Formula; Space group; System; experimental value; Method; Remark; Result
lanthanum cobalt phosphide LaCo2P2; P4/nmm; (100) surface plane, 8.0 Å film; -; r2SCAN+rVV10; doubtful; "density of states N(E) averaged over approximately EF ± 0.2 eV 0.520 states/eV per atom; max. atomic spin moment ms 1.287 Bohr magnetons"
La-Y-In compound LaY2In3; P4/mmm; -; -; OFR2; -; density of states N(E) averaged over approximately EF ± 0.2 eV 0.536 states/eV per atom
barium gold germanide BaAu3Ge; -; slab cut parallel to the (100) plane, about 12 Å thick (on the ordered crystal's own axes); -; rev-vdW-DF2; -; density of states N(E) averaged over approximately EF ± 0.2 eV 0.419 states/eV per atom
gold antimonide AuSb; Fm-3m; (110) surface plane, 4.0 Å film; -; DFT-HSE06; -; density of states N(E) averaged over approximately EF ± 0.2 eV 0.629 states/eV per atom
La-Y-Pd-Cu compound LaYPdCu; F-43m; (110) surface plane, 10.0 Å film; -; r2SCAN+SOC; doubtful; density of states N(E) averaged over approximately EF ± 0.2 eV 0.702 states/eV per atom
Fe-Pd compound Fe3Pd5; P4/mmm; (110) surface plane, 7.6 Å film; -; HSEsol; -; "density of states N(E) averaged over approximately EF ± 0.2 eV 0.347 states/eV per atom; spin polarisation near the Fermi level -40.28 %; max. atomic spin moment ms 3.536 Bohr magnetons"
zirconium vanadium nitride Zr4VN4; I4/m; (110) surface plane, 9.8 Å film; -; MS-PBEl; -; density of states N(E) averaged over approximately EF ± 0.2 eV 0.404 states/eV per atom
Y-Pd-In compound Y2Pd2In; -; slab cut parallel to the (100) plane, about 8 Å thick; -; DFT-HSE06; -; density of states N(E) averaged over approximately EF ± 0.2 eV 0.500 states/eV per atom
yttrium palladium zinc silicide Y3PdZn3Si2; P-62m; (10-10) surface plane, 11.7 Å film; -; DFT-r2SCAN; -; density of states N(E) averaged over approximately EF ± 0.2 eV 0.462 states/eV per atom
Ba-Mg-Au-Zn compound BaMgAu2Zn; -; slab cut parallel to the (100) plane, about 9 Å thick, with Pd for the outermost Au; -; HISS; -; density of states N(E) averaged over approximately EF ± 0.2 eV 0.407 states/eV per atom
Co-Pt compound CoPt; P4/nmm; -; CoPt (P4/mmm): ordered moment = 1.7 μB (powder, for Co, neutron diffraction); DFT-r2SCAN; -; "density of states N(E) averaged over approximately EF ± 0.2 eV 0.873 states/eV per atom; average band velocity magnitude at EF 4.057 10⁵ m/s; spin polarisation near the Fermi level -65.26 %; max. atomic spin moment ms 2.120 Bohr magnetons"
WRhPt; Imm2; (100) surface, 4.1 Å film; -; DFT-HSE06; -; density of states N(E) averaged over approximately EF ± 0.2 eV 0.428 states/eV per atom